DFT results

Q: What does HSE03 give for a molybdenum substitutional on tungsten (next to 6 Si, 2 Ti and 4 W) in W2Ti3V3Si8 (Pmm2) (1 in 4)?
A: The near-Fermi-level density of states (DOS, window half-width ≈ 0.4 eV) is 0.424 states/eV per atom.

Task: estimate the MGGAC result for a neutral nickel-on-aluminum antisite (10-fold site) in MgNi4Al8 (C2/m) (26-atom cell).
Answer: near-Fermi-level density of states (DOS, window half-width ≈ 0.4 eV) 0.344 states/eV per atom

Q: What does HSE06 hybrid DFT give for P substituting for Se in Ni3InSnSe2 (R-3m) (1 in 8)?
A: The near-Fermi-level density of states (DOS, window half-width ≈ 0.4 eV) is 0.312 states/eV per atom.

Q: What does r2SCAN meta-GGA give for a neutral oxygen-site vacancy (next to 2 Nb) in LiBa3Nb2O9 (P-3m1) (45-atom cell)?
A: The near-Fermi-level density of states (DOS, window half-width ≈ 0.4 eV) is 0.486 states/eV per atom.

Q: What does HSE06 hybrid DFT give for a hafnium substitutional on calcium in Sr5Ca2 (C2/m) (1 in 8)?
A: The near-Fermi-level density of states (DOS, window half-width ≈ 0.4 eV) is 1.082 states/eV per atom.

Q: What does vdW-DF3-opt2 give for Hf3Zr13W2P18 (C2) (close pair)?
A: The near-Fermi-level density of states (DOS, window half-width ≈ 0.4 eV) is 0.520 states/eV per atom.

Q: What does r2SCAN meta-GGA give for a neutral sulfur-site vacancy (site 5 of 5) in TiSn3S5Se3 (P1) (24-atom cell)?
A: The near-Fermi-level density of states (DOS, window half-width ≈ 0.4 eV) is 0.127 states/eV per atom.

Task: estimate the r2SCAN-L result for VWRu2Ni4Si10 (C2).
Answer: near-Fermi-level density of states (DOS, window half-width ≈ 0.4 eV) 0.300 states/eV per atom

Task: estimate the DFT-LDA result for a nickel substitutional on cobalt (next to 9 Co and 3 Ir) in IrCo2Ag (R-3m) (25% Ni).
Answer: near-Fermi-level density of states (DOS, window half-width ≈ 0.4 eV) 1.079 states/eV per atom, spin polarization near the Fermi level -40.78 %, net spin magnetic moment per cell 5.275 μ_B and maximum spin magnetic moment on a single atom 1.709 μ_B

Task: estimate the HSE06 hybrid DFT result for a cadmium substitutional on zirconium in rock-salt ZrC (Fm-3m) (12.5% Cd).
Answer: near-Fermi-level density of states (DOS, window half-width ≈ 0.4 eV) 0.238 states/eV per atom

Task: estimate the r2SCAN+SOC result for a neutral aluminum-on-ruthenium antisite in LaRuPd2Al4 (R-3m) (32-atom cell).
Answer: near-Fermi-level density of states (DOS, window half-width ≈ 0.4 eV) 0.417 states/eV per atom

Q: What does DFT (PBEsol) give for a lead substitutional on zirconium (17-fold site) in Zr5Ga3O (P63/mcm) (1 in 20)?
A: The near-Fermi-level density of states (DOS, window half-width ≈ 0.4 eV) is 0.619 states/eV per atom.

Measurements on Ni3Fe (Pm-3m) find an ordered moment of 2.97 μB (for Fe, neutron diffraction).
Task: estimate the AM05 result for L12 Ni3Fe (Pm-3m).
Answer: near-Fermi-level density of states (DOS, window half-width ≈ 0.4 eV) 0.914 states/eV per atom, spin polarization near the Fermi level -61.04 % and maximum spin magnetic moment on a single atom 2.854 μ_B

Task: estimate the DFT-LDA result for Ni3GeSi2 (P21/m).
Answer: near-Fermi-level density of states (DOS, window half-width ≈ 0.4 eV) 0.320 states/eV per atom

Q: What does DFT-LDA give for Hf4FeNiAs2 (Pm)?
A: The near-Fermi-level density of states (DOS, window half-width ≈ 0.4 eV) is 0.721 states/eV per atom.

Task: estimate the TPSS result for a neutral Ar interstitial in SrPt3P (C2/m) (30-atom cell).
Answer: near-Fermi-level density of states (DOS, window half-width ≈ 0.4 eV) 0.333 states/eV per atom

Q: What does r2SCAN meta-GGA give for CoAg2Cu (Cm)?
A: The near-Fermi-level density of states (DOS, window half-width ≈ 0.4 eV) is 0.482 states/eV per atom, the spin polarization near the Fermi level is -43.43 % and the maximum spin magnetic moment on a single atom is 2.055 μ_B.

Task: estimate the DFT-LDA result for Si substituting for In in Ir3InAl2 (P4/mmm) (1 in 4) (remark: doubtful).
Answer: near-Fermi-level density of states (DOS, window half-width ≈ 0.4 eV) 0.246 states/eV per atom

Q: What does AM05 give for Sn substituting for In in ZrPdIn2 (P4/mmm) (1 in 16)?
A: The near-Fermi-level density of states (DOS, window half-width ≈ 0.4 eV) is 0.447 states/eV per atom.

Q: What does DFT-LDA give for Fe substituting for Si in Cr3Si (Pm-3n) (25% Fe)?
A: The near-Fermi-level density of states (DOS, window half-width ≈ 0.4 eV) is 0.867 states/eV per atom, the spin polarization near the Fermi level is 1.39 %, the net spin magnetic moment per cell is 1.88 μ_B and the maximum spin magnetic moment on a single atom is 1.405 μ_B.

Q: What does r2SCAN+SOC give for FeCo7 (P-6m2)?
A: The near-Fermi-level density of states (DOS, window half-width ≈ 0.4 eV) is 0.815 states/eV per atom, the maximum spin magnetic moment on a single atom is 2.762 μ_B and the maximum absolute site-resolved orbital moment m_orb is 0.084 μ_B.

Q: What does DFT-LDA give for a neutral native platinum interstitial in RaPtBiO6 (P312) (27-atom cell)?
A: The near-Fermi-level density of states (DOS, window half-width ≈ 0.4 eV) is 0.605 states/eV per atom.

Task: estimate the DFT (PBEsol) result for a platinum substitutional on nickel in MgNiSi3 (C2/m) (1 in 10).
Answer: near-Fermi-level density of states (DOS, window half-width ≈ 0.4 eV) 0.257 states/eV per atom

Q: What does mBEEF give for a bromine substitutional on nitrogen (3-fold site) in W2N3 (P63/mmc) (1 in 24)?
A: The near-Fermi-level density of states (DOS, window half-width ≈ 0.4 eV) is 0.324 states/eV per atom.